Calculated properties

compound & space group & system & method & remark & result & lab value \\
\hline
gamma-zirconium monohydride & - & (101) face, slab thickness = 8.2 Å & PET-MAD-S 1.6 (machine-learned potential) & - & surface energy 1.58 J/m2 & - \\
LiGeTaO5 & C2/c & Na incorporated on the Li sublattice, 1-in-4 replacement & PBEsol & - & lattice constant a 7.565 Å; lattice constant b 8.295 Å; lattice constant c 7.510 Å; mean distance from the doped site to its 3 nearest neighbours 2.222 Å; change in volume per atom 2.199 % & - \\
barium iron tantalate & P4/mmm & - & HSE06 & not the ground state & largest spin moment on one atom 4.236 μB & - \\
ScBiO2Se & Cmcm & - & PBEsol & - & formation energy -1.96 eV/atom & - \\
TiCrSi2 & Imm2 & (100) face, slab thickness = 7.4 Å & PBEsol & doubtful & mean distance to the nearest neighbour 2.424 Å; distance between the film's outermost nuclei 5.960 Å; shortest distance between two atoms 2.357 Å & - \\
C49 HfSi2 & Cmcm & neutral O interstitial, 30-atom cell, Hf-rich & WC & doubtful: it includes the strain energy of another functional's geometry & formation energy -1.35 eV & - \\
BiSbTe3 & - & neutral Te-on-Bi antisite defect in a sheet, 35-atom simulation cell & PBEsol+D3(BJ) & doubtful & net spin moment of the cell 0.074 μB; largest spin moment on one atom 0.015 μB & - \\
high-pressure rhombohedral KO3Cl & - & - & r2SCAN & doubtful: two programs disagree under PBEsol & hole mass (harmonic mean over directions) 2.468 m_e & - \\
SnSi5C6 & P3m1 & - & HSE06 & - & computed widest gap near the Fermi level 1.541 eV; computed gap between filled and empty levels 1.541 eV & - \\
rock-salt silver monochloride & - & - & HSE03 & - & computed band gap 2.16 eV & band gap = 3.25 eV (indirect) \\
NaCl-type aluminium arsenide & - & (001) face, slab thickness = 13.1 Å & PBEsol & - & mean distance to the nearest neighbour 2.577 Å; distance between the film's outermost nuclei 10.76 Å; shortest distance between two atoms 2.529 Å & - \\
ilmenite-type lithium metatantalate & - & - & r2SCAN & - & computed band gap 4.93 eV & LiTaO3 (R3c): band gap = 4.7 eV \\
HfW2CrN2 & P4mm & - & PBEsol & - & density of states within about 0.2 eV of the Fermi level 0.348 states/eV per atom & - \\
BiSc3Se2Te4 & - & sheet & PBE & - & formation energy -1.06 eV/atom & - \\
fluorite-type cobalt disilicide & Fm-3m & - & LDA & - & density of states within about 0.4 eV of the Fermi level 0.360 states/eV per atom & - \\
alpha-gallium sesquioxide & - & - & HSE06@PBE & - & computed widest gap near the Fermi level 4.513 eV; computed gap between filled and empty levels 4.513 eV & band gap = 5.1 eV (α, corundum) \\
SrPbZrTiO6 & I-4 & - & r2SCAN & - & computed band gap 2.88 eV & - \\
Mg2Hg & Pnma & neutral Hg interstitial, 24-atom cell & PBE & - & density of states within about 0.4 eV of the Fermi level 0.329 states/eV per atom & - \\
ordered Sn0.5Si0.5O2 & Cmmm & (010) face, slab thickness = 6.4 Å & LDA & - & ionization potential 7.83 eV & - \\
tantalum disilicide & I4/mmm & (001) face, slab thickness = 12.2 Å & RPBE & - & work function 4.10 eV & TaSi2 (P6222): work function = 4.71 eV (298 K) \\
NiCu & C2/m & (100) face, slab thickness = 12.1 Å & PBEsol & - & density of states within about 0.2 eV of the Fermi level 1.129 states/eV per atom; spin polarisation near the Fermi level -49.46 %; largest spin moment on one atom 0.349 μB & - \\
SnGe2SeTe2 & P3m1 & (11-20) face, slab thickness = 6.3 Å & r2SCAN & - & mean distance to the nearest neighbour 2.642 Å; distance between the film's outermost nuclei 4.177 Å; shortest distance between two atoms 2.530 Å & - \\
Al2TaNbO8 & Cm & - & SevenNet-l3i5 (machine-learned potential) & - & volume 12.4 Å³/atom & - \\
spinel cadmium aluminum selenide & - & neutral Cd interstitial, 28-atom cell, μ_i = μ_i(pure element) & PBE+D4 & doubtful: it includes the strain energy of another functional's geometry & formation energy 2.03 eV & - \\
mercury(II) telluride & P3_221 & Zn incorporated on the Hg sublattice, 1-in-12 replacement & PBE & - & substitution energy -0.36 eV & - \\
Hf4CN3 & R-3m & - & r2SCAN & - & lattice constant a 3.215 Å; lattice constant c 31.47 Å & - \\
Mg2Cd2HgS5 & R3m & (11-20) face, slab thickness = 6.1 Å & PET-MAD-S 1.6 (machine-learned potential) & - & surface energy 0.53 J/m2 & - \\
RhCuAl4 & I422 & - & PBEsol & doubtful: it includes the strain energy of another functional's geometry & formation energy -0.43 eV/atom & - \\
CaCuF4 & I4/mcm & neutral Ca-on-Cu antisite defect, 24-atom simulation cell & r2SCAN & - & computed widest gap near the Fermi level 2.933 eV; computed gap between filled and empty levels 1.600 eV & - \\
LaYGa2O6 & I-42m & - & PBEsol & - & density 6.836 g/cm³; mean distance to the nearest neighbour 2.043 Å; lattice constant a 5.389 Å; lattice constant c 7.749 Å; mean distance from La to its 8 nearest neighbours 2.589 Å; mean distance from Y to its 8 nearest neighbours 2.501 Å & - \\
beta-LiAsSe2 & - & - & PET-OMAD-S (machine-learned potential) & - & volume 20.9 Å³/atom & volume = 21.74 Å³/atom (100 K, diffraction) \\
LiBiSeTe & Pmn2_1 & (100) face, slab thickness = 6.7 Å & LDA & - & ionization potential 5.10 eV & - \\